DFT results

PBE+D3 run on Cu₂RbS₄V (space group Ama2) finished: energy of formation = -0.81 eV per atom
GGA-PBE run on chalcopyrite As₂CdGe finished: lattice constant a = 6.050 Å, lattice constant c = 11.480 Å [experiment: a = 5.942 Å (chalcopyrite, X-ray diffraction)]
an optimally tuned hybrid with spin-orbit coupling run on rocksalt IRb (space group Fm3̄m), geometry from r2SCAN plus rVV10 nonlocal correlation finished: computed least direct gap = 6.60 eV [experiment: band gap = 6.1 eV (rocksalt)]
revPBE+D3 run on Ba2EuSbO6 (space group Fm-3m) (remark: in its own antiferromagnetic order) finished: net moment = 0.00 μB per atom
vdW-DF3-opt2 run on CoP₂ (space group P2₁/c) finished: energy of formation = -0.61 eV per atom
r²SCAN run on LiSrAlF6 (space group P-31c) finished: elastic constant C33 = 105 GPa, elastic constant C44 = 45.8 GPa, elastic constant C66 = 32.7 GPa
PBE0 run on tetragonal spinel LiNbO₄Zn (remark: of the electrons alone, at long wavelengths) finished: refractive index = 1.97, birefringence = 0.0344
rVV10 run on monoclinic EuO₄P finished: energy of formation = -2.88 eV per atom [experiment: formation enthalpy = -1870 kJ/mol (powder, 298 K, oxide melt solution calorimetry)]